Simulation summary

We ran SCAN+rVV10 on trigonal SnGeSi (space group #164) and found that its E_form is 0.1 eV/atom.

When rhombohedral WZn2MgO6 (space group #146) is calculated with LDA (remark: doubtful: it includes the strain energy of another functional's geometry), the E_form is -2.3 eV/atom.

We ran PBEsol on Sc2InAlN4 (space group Cmmm) and found that its E_form is -1.2 eV/atom.

When Mg7Sn (space group P-6m2) is calculated with PET-MAD-S 1.6 (machine-learned potential), the E_form is 0.0 eV/atom.

We ran BEEF-vdW on tetragonal AlNi6Ta (space group #123) and found that its E_form is -0.4 eV/atom.

We ran r²SCAN+rVV10 on cubic Co7Ir (space group #225) and found that its E_form is 0.0 eV/atom.

We ran SevenNet-l3i5 (machine-learned potential) on orthorhombic ordered Zr0.5Ti0.5Zn2 (space group #47) and found that its E_form is -0.3 eV/atom.

When orthorhombic MgCd2Se2Te (space group #71) is calculated with r²SCAN+rVV10, the E_form is -0.8 eV/atom.

When trigonal Cr6N (space group #162) is calculated with r²SCAN, the E_form is 0.3 eV/atom.

We ran PET-MAD-S 1.6 (machine-learned potential) on trigonal Sn2CGe (space group #156) and found that its E_form is 0.6 eV/atom.

We ran LDA on monoclinic YBr3 (yttrium(III) bromide) (space group #12) and found that its E_form is -2.2 eV/atom. In experiments on YBr3 (R-3), the formation enthalpy is -845.6 kJ/mol (298 K, solution calorimetry in 4 N HX).

When rhombohedral PbSnAlNaO6 (space group #146) is calculated with MACE-MPA-0 (machine-learned potential), the E_form is -1.9 eV/atom.

We ran PBEsol on orthorhombic Co2MoB4 (space group #71) and found that its E_form is -0.5 eV/atom.

We ran HSE06 on tetragonal NbAlCa2O6 (space group #87) and found that its E_form is -3.1 eV/atom.

We ran HSE06 on rock-salt CaO (space group Fm-3m) (remark: doubtful: it includes the strain energy of another functional's geometry) and found that its E_form is -3.0 eV/atom. As measured, it has a formation enthalpy of -634.9 kJ/mol, or -3.29 eV/atom (cubic, 298 K).

We ran rVV10 on Ti3S4Se2 (space group Cm) and found that its E_form is -1.3 eV/atom.

We ran MACE-MPA-0 (machine-learned potential) on cubic NdCd3 (space group #225) (remark: not the ground state) and found that its E_form is -0.3 eV/atom.

When monoclinic TaP4 (space group #15) is calculated with HSE06, the E_form is -0.4 eV/atom.

When orthorhombic Ru2Nb (space group #71) is calculated with PET-OMat-S (machine-learned potential), the E_form is 0.0 eV/atom.

We ran LDA on rhombohedral ordered In0.625Ga0.375Sb (space group #160) (remark: doubtful: it includes the strain energy of another functional's geometry) and found that its E_form is -0.1 eV/atom.

We ran SevenNet-l3i5 (machine-learned potential) on rhombohedral Co3Ru (space group #166) and found that its E_form is 0.1 eV/atom.

When Ga2Al2N3P (space group P3m1) is calculated with PBEsol, the E_form is -0.7 eV/atom.

When trigonal Ga3CdSc2 (space group #156) is calculated with PBEsol, the E_form is -0.5 eV/atom.

We ran PBEsol on tetragonal GaCuBr4 (space group #82) and found that its E_form is -0.8 eV/atom.

We ran PBEsol+SOC on SrMgZn2Ge2 (space group P-3m1) (remark: doubtful: it includes the strain energy of another functional's geometry) and found that its E_form is -0.4 eV/atom.

When orthorhombic PtNi8La2Si (space group #71) is calculated with optB88-vdW (remark: doubtful: it includes the strain energy of another functional's geometry), the E_form is -0.5 eV/atom.

We ran HSE06 on hexagonal V3Zr3SiAs2 (space group #189) (remark: doubtful: it includes the strain energy of another functional's geometry) and found that its E_form is -1.1 eV/atom.

We ran PET-OMAD-S (machine-learned potential) on tetragonal ordered ZrSiSe0.25S0.75 (space group #107) and found that its E_form is -1.3 eV/atom.

We ran PET-OMAD-S (machine-learned potential) on monoclinic NbTaHfSi6 (space group #3) and found that its E_form is -0.6 eV/atom.

When rhombohedral Cs2TeN2 (space group #166) is calculated with MS2 (remark: doubtful: it includes the strain energy of another functional's geometry), the E_form is -0.7 eV/atom.

We ran HSE06 on Ca3Y2ScPt6 (space group C2) and found that its E_form is -1.1 eV/atom.

When CuAlSiSe4 (space group I-4) is calculated with r²SCAN, the E_form is -0.6 eV/atom.